MnCo5Al4 (space group R-3m) was studied in r2SCAN (remark: the magnetic order is undecided), where its largest atom-resolved magnetic moment equals 3.23 Bohr magnetons, its μ_0M_s equals 0.00 T, its magnitude of the spin polarisation of the Fermi-level density of states equals 0.00 % and its FM stabilisation energy against the most favourable competing order equals -3 meV per magnetic atom.
Within r2SCAN, Nd2MnGa6 (space group Fm-3m) (remark: 4f moments left out) is found to have a largest atom-resolved magnetic moment of 3.19 Bohr magnetons, a μ_0M_s of 0.18 T, a magnitude of the spin polarisation of the Fermi-level density of states of 2 % and a FM stabilisation energy against the most favourable competing order of 14 meV per magnetic atom.
Within r2SCAN, Y2RuGe2 (space group C2/m) (remark: the magnetic order is undecided) is found to have a largest atom-resolved magnetic moment of 0.06 Bohr magnetons, a μ_0M_s of 0.02 T, a magnitude of the spin polarisation of the Fermi-level density of states of 26 % and a FM stabilisation energy against the most favourable competing order of 2 meV per magnetic atom.
GeMoO4 (space group I41md) was studied in r2SCAN, where its largest atom-resolved magnetic moment equals 1.09 Bohr magnetons, its μ_0M_s equals 0.37 T and its FM stabilisation energy against the most favourable competing order equals 9 meV per magnetic atom.
Y3Au (space group Pnma) was studied in r2SCAN, where its largest atom-resolved magnetic moment equals 0.06 Bohr magnetons, its μ_0M_s equals 0.05 T, its magnitude of the spin polarisation of the Fermi-level density of states equals 10 % and its FM stabilisation energy against the most favourable competing order equals 6 meV per magnetic atom.
Within r2SCAN, BiCu3Ni4O12 (space group Im-3) is found to have a largest atom-resolved magnetic moment of 0.92 Bohr magnetons, a μ_0M_s of 0.25 T, a magnitude of the spin polarisation of the Fermi-level density of states of 100 % and a FM stabilisation energy against the most favourable competing order of 19 meV per magnetic atom.
Ba4Cd (space group I4/mmm) was studied in r2SCAN (remark: the magnetic order is undecided), where its largest atom-resolved magnetic moment equals 0.09 Bohr magnetons, its μ_0M_s equals 0.00 T and its magnitude of the spin polarisation of the Fermi-level density of states equals 38 %.
Within r2SCAN, VNiSi (space group Pnma) is found to have a largest atom-resolved magnetic moment of 1.33 Bohr magnetons, a μ_0M_s of 0.00 T, a magnitude of the spin polarisation of the Fermi-level density of states of 0.00 % and a FM stabilisation energy against the most favourable competing order of -40 meV per magnetic atom.
ScMn2 (space group Cmcm) was studied in r2SCAN, where its largest atom-resolved magnetic moment equals 3.37 Bohr magnetons, its μ_0M_s equals 0.01 T and its magnitude of the spin polarisation of the Fermi-level density of states equals 25 %.
BaNi2(AsO4)2 (space group R-3) was studied in r2SCAN+U, where its largest atom-resolved magnetic moment equals 1.71 Bohr magnetons, its μ_0M_s equals 0.00 T and its FM stabilisation energy against the most favourable competing order equals -4 meV per magnetic atom. In the lab, BaNi2(AsO4)2 (R-3) shows an ordered moment of 2 μB (for Ni, 4.2 K, neutron diffraction).
Within r2SCAN, 6H-BaRuO3 is found to have a largest atom-resolved magnetic moment of 1.15 Bohr magnetons, a μ_0M_s of 0.35 T, a magnitude of the spin polarisation of the Fermi-level density of states of 100 % and a FM stabilisation energy against the most favourable competing order of 15 meV per magnetic atom. Measurements on BaRuO3 (3C cubic perovskite, Pm-3m) find a saturation moment per atom of 0.16 μB.
Within r2SCAN, LaScSi (space group I4/mmm) is found to have a largest atom-resolved magnetic moment of 0.25 Bohr magnetons, a μ_0M_s of 0.15 T, a magnitude of the spin polarisation of the Fermi-level density of states of 60 % and a FM stabilisation energy against the most favourable competing order of 6 meV per magnetic atom.